1. tetragonal Cs2NaInBr2Cl4 (space group I4/mmm, #139): r²SCAN+D3(BJ) direction-averaged optical dielectric constant 2.904, polarization-averaged long-wavelength refractive index 1.704, double refraction (ne − no) 0.026
2. BaTeSe2 (space group P4mm), +2% biaxial strain in the (001) plane, other dimensions held: WC strain-induced change in total energy 11.29 meV/atom, ⟨σ∥⟩ (tension positive) 2.735 GPa
3. orthorhombic ScCoPtAg (space group Pmmm, #47): DFT (r2SCAN) density of states N(E) averaged over approximately EF ± 0.4 eV 0.518 states/eV per atom, degree of spin polarisation around EF -44.70 %, highest Γ-point phonon frequency of the simulation cell 256.5 cm^-1, largest on-site spin moment 1.621 μB
4. trigonal Cd3Zn3S4Te2 (space group P3m1, #156): DFT (r2SCAN) E_form -0.75 eV/atom
5. cubic Y2NiZn (space group Fm-3m, #225): SOGGA (remark: without LO-TO splitting) highest phonon wavenumber at q = 0 (without LO–TO splitting) 174 cm^-1
6. cubic La2CuGe (space group Fm-3m, #225): hybrid DFT (HSE06) density of states N(E) averaged over approximately EF ± 0.2 eV 0.656 states/eV per atom, Fermi velocity averaged over the Fermi surface 3.209 10⁵ m/s, modulus of rigidity (Hill average) 26.15 GPa, E_Hill 68.43 GPa, elastic tensor component C11 91.54 GPa, elastic tensor component C12 43.58 GPa
7. A15 V3Au (space group Pm-3n, #223), +2.4% biaxial strain parallel to (001): DFT (LDA) average volume per atom 14.1 Å³ per atom; vs lab value: unstrained V3Au (Pm-3m): volume = 15.57 Å³/atom (diffraction)
8. orthorhombic Nb2Sn (space group Cmmm, #65): DFT-PBEsol density of states N(E) averaged over approximately EF ± 0.2 eV 0.612 states/eV per atom, modulus of rigidity (Hill average) 63.23 GPa, E_Hill 168.2 GPa, Poisson's ratio (Voigt–Reuss–Hill average) 0.330, aggregate compressional wave velocity VP 5.240 km s⁻¹, polycrystalline transverse sound velocity 2.637 km s⁻¹
9. tetragonal FeGa2Se4 (space group I-4, #82): DFT-PBEsol density of states N(E) averaged over approximately EF ± 0.2 eV 0.512 states/eV per atom, degree of spin polarisation around EF -99.46 %, largest on-site spin moment 3.166 μB
10. orthorhombic In3AlAs2Sb2 (space group Cmm2, #35): BEEF-vdW average volume per atom 31.9 Å³ per atom
11. rhombohedral IrRh (space group R-3m, #166): DFT (r2SCAN) lattice parameter a 2.700 Å, c lattice constant 13.26 Å, crystallographic density Dx 17.56 g/cm^3, mean nearest-neighbour distance 2.700 Å
12. CsCl-type NiMn, uniaxial strain ε = +4.5% along [001]: BLYP density of states N(E) averaged over approximately EF ± 0.2 eV 0.703 states/eV per atom, Fermi velocity averaged over the Fermi surface 3.472 10⁵ m/s, degree of spin polarisation around EF -61.55 %, largest on-site spin moment 3.547 μB, strain-induced change in total energy 0.306 meV/atom, uniaxial stress (tension positive) 0.396 GPa
13. HfNbSe2Te2 (space group P-3m1): DFT (LDA) density of states N(E) averaged over approximately EF ± 0.2 eV 0.619 states/eV per atom
14. orthorhombic HfPSe (space group Immm, #71): PET-OMat-S (machine-learned potential) (remark: without LO-TO splitting) highest phonon wavenumber at q = 0 (without LO–TO splitting) 340 cm^-1
15. In2GaAs2Sb (space group P-3m1), +1.12% shear strain between [0001] and [1-100]: DFT (r2SCAN) (remark: doubtful: differences from other cells or methods may come from unequal k-meshes, smearings or other settings) isotropically averaged Drude plasma energy 5.968 eV, product of resistivity and electron mean free path, averaged over directions 13.82 10⁻¹⁶ Ω m²
16. cubic Ni3PdC (space group Pm-3m, #221): DFT (r2SCAN) (remark: doubtful; without LO-TO splitting) highest phonon wavenumber at q = 0 (without LO–TO splitting) 446 cm^-1
17. orthorhombic Ba3GeS3O2 (space group Cmm2, #35): DFT-PBEsol average electron effective mass 0.71 m_0
18. tetragonal GaAl2P3 (space group I-4m2, #119), at 1 GPa: DFT (r2SCAN) relative change in volume ΔV/V0 -1.064 %
19. tetragonal Cd2OSe (space group I-42d, #122): DFT (r2SCAN) average volume per atom 21.6 Å³ per atom
20. monoclinic Ga2Al3BN2As4 (space group Cm, #8): DFT-PBEsol (remark: doubtful: the cell and its end members may not have kept one structure) GaB2NAs2–GaAl2NAs2 mixing energy (P3m1 endmembers as reference) 62.08 meV/atom
21. cubic Ni5Al3 (space group Im-3m, #229): hybrid DFT (HSE06) (remark: without LO-TO splitting) highest phonon wavenumber at q = 0 (without LO–TO splitting) 368 cm^-1
22. LiAgHgSiSe3Te (space group P1): DFT (r2SCAN) theoretical E_gap 0.79 eV
23. CoIn2SnBi (space group P3m1): DFT (r2SCAN) density of states N(E) averaged over approximately EF ± 0.2 eV 0.566 states/eV per atom
24. B35 iron monogermanide, +1.5% biaxial strain parallel to (10-10): DFT (r2SCAN) density of states N(E) averaged over approximately EF ± 0.2 eV 0.505 states/eV per atom, degree of spin polarisation around EF 2.14 %, largest on-site spin moment 2.473 μB, strain-induced change in total energy 4.595 meV/atom, ⟨σ∥⟩ (tension positive) 3.176 GPa; vs lab value: unstrained FeGe (P6/mmm): ordered moment = 1.6 μB (single crystal, for Fe, 4.2 K, single-crystal neutron diffraction)